Simulation summary

Q: What does HSE06 give for (CO2)(BF3)2 (space group P-1)?
A: The calculated minimum direct band gap is 9.48 eV.

Q: What does HSE06 give for HoHCl2 (space group P63/mmc) (remark: 4f levels left out)?
A: The calculated minimum direct band gap is 5.40 eV.

Task: estimate the HSE06+D3 result for Li2AgPS4 (space group Pmn21).
Answer: calculated minimum direct band gap 3.75 eV, theoretical density 3.08 g/cc and decomposition energy (negative if stable) -6 meV atom⁻¹

Task: estimate the HSE06 result for Sc2O2Te (space group C2/c).
Answer: calculated minimum direct band gap 2.29 eV

Task: estimate the HSE06 result for Ge3OF4 (space group P213).
Answer: calculated minimum direct band gap 4.99 eV

Q: What does HSE06 give for MgSnN2 (space group P-4m2)?
A: The calculated minimum direct band gap is 2.02 eV.
Experimentally, MgSnN2 (alloy, Fm-3m) has a band gap of 2.3 eV.

Q: What does HSE06 give for Cu2BeSiSe4 (space group I-42m)?
A: The calculated minimum direct band gap is 1.74 eV.

Q: What does HSE06 give for OsBeGe (space group Fdd2)?
A: The calculated minimum direct band gap is 1.59 eV and the calculated band gap with SOC is 1.40 eV.

Q: What does HSE06 give for KCu3S2 (space group R-3m)?
A: The calculated minimum direct band gap is 2.14 eV.
As measured, KCu3S2 (C2/m) has a band gap of 1.46 eV (powder, UV-vis absorption).

Q: What does HSE06 give for KTaSe2 (space group P63/mmc)?
A: The calculated minimum direct band gap is 1.54 eV, the calculated band gap with SOC is 1.02 eV, the theoretical density is 6.99 g/cc and the decomposition energy (negative if stable) is 66 meV atom⁻¹.

Task: estimate the HSE06 result for ZrSnO4 (space group Cmmm).
Answer: calculated minimum direct band gap 3.89 eV and calculated band gap with SOC 3.90 eV

Task: estimate the HSE06 result for TlCuZrS3 (space group Cmcm).
Answer: calculated minimum direct band gap 1.57 eV

Q: What does HSE06 give for CaNb2O6 (space group P-3)?
A: The calculated minimum direct band gap is 5.39 eV and the calculated band gap with SOC is 5.39 eV.

Q: What does HSE06 give for ZnBe2O3 (space group Cmc21)?
A: The calculated minimum direct band gap is 5.79 eV.

Task: estimate the HSE06 result for ZnGa2SiSb4 (space group I-42m).
Answer: calculated minimum direct band gap 1.12 eV

Task: estimate the HSE06 result for Ca2(O2)F2 (space group P21/m).
Answer: calculated minimum direct band gap 5.61 eV